Simulation summary

DFT-PBE gives Cd2SeTe in No. 166 a volume per atom of 26.2 Å³/atom. DFT (LDA) predicts that NbW2MoC4 in No. 25 (5 GPa) has a volume per atom of 10.3 Å³/atom. DFT-PBE predicts that SnTiSr2O6 in No. 25 has a volume per atom of 13.1 Å³/atom. Stillinger-Weber (force field) gives Cd6ZnSTe6 in Cm (+0.5% biaxial strain in the (100) plane) a volume per atom of 31.9 Å³/atom. GFN1-xTB (tight binding) gives Al3GaP4 in P-43m (-0.75% uniaxial strain along [001]) a volume per atom of 21.6 Å³/atom. PBE+U gives NiCrTi2O6 in No. 146 a volume per atom of 10.5 Å³/atom. DFT-PBE gives Sn2Ag3Co3 in No. 160 (spins antiparallel between neighbouring (10-10) planes) a volume per atom of 16.3 Å³/atom. DFT-r2SCAN predicts that skutterudite IrSb3 has a volume per atom of 25.4 Å³/atom. In the lab, IrSb3 (Im-3) shows a volume of 24.76 Å³/atom (diffraction).